Simulation summary

Calculations on BaS3 in P-42_1m, #113 (+1.5% biaxial strain in the (001) plane) with LDA yield a volume per atom of 23 Å³ per atom. When unstrained BaS3 (P21212) is measured, the volume is 24.16 Å³/atom (diffraction). With r²SCAN+D3(BJ)-ATM, we obtain for CsInSe2 in C2/c, #15 a computed smallest valence-to-conduction band gap at the same k-point of 2.543 eV. Calculations on Ca2Rh3As in R-3m, #166 (-0.5% biaxial strain in the (0001) plane) with PET-OMAD-S (machine-learned potential) (remark: without LO-TO splitting) yield a highest-frequency Γ mode without LO–TO splitting of 281 cm-1. With PBEsol, we obtain for fergusonite LaNbO4 in C2/c, #15 (-1.2% biaxial strain in the (001) plane) a lowest optical phonon frequency at Γ (imaginary shown as negative) of 114.2 cm-1, a ⟨ε_∞⟩ of 4.995 and a static refractive index n(0) averaged over directions of 2.235. Measurements on unstrained LaNbO4 (C2/c) find a refractive index of 2.2 (at 589 nm, greatest principal value). Calculations on HfSc3Ta4Ga4 in I4mm, #107 (-4.5% uniaxial strain along [100]) with PBEsol (remark: doubtful) yield an E_strained − E_unstrained of 33.07 meV per atom. Calculations on V4GaSiC2 in P-6m2 with HSE06 yield a bulk modulus K of 214 GPa. With r2SCAN, we obtain for Cu3Sn2 in C2/m, #12 a computed energy gap of 0.0 eV. Calculations on GeS2 in Fdd2, #43 (+1.5% shear strain between [001] and [010]) with PBEsol yield an E_strained − E_unstrained of 0.111 meV per atom and a τ of 0.084 GPa. Calculations on HfGeN2O in I4mm, #107 with r2SCAN yield a computed energy gap of 0.4 eV. With HSE06+BSE, we obtain for K3F2Br in Immm a binding energy E_bind of the lowest momentum-direct exciton of 1.273 eV, a lowest bright exciton energy of 4.687 eV and a real part of the complex refractive index at 589 nm with excitonic effects of 1.622. Calculations on HgZn3Se4 in P3m1 with PBEsol yield a formation energy per atom of -0.5 eV atom⁻¹. With HSE06, we obtain for La2SbSe in P4/mmm a density of states within about 0.2 eV of the Fermi energy of 0.344 states/eV per atom and a mean Fermi speed of 7.660 10⁵ m/s.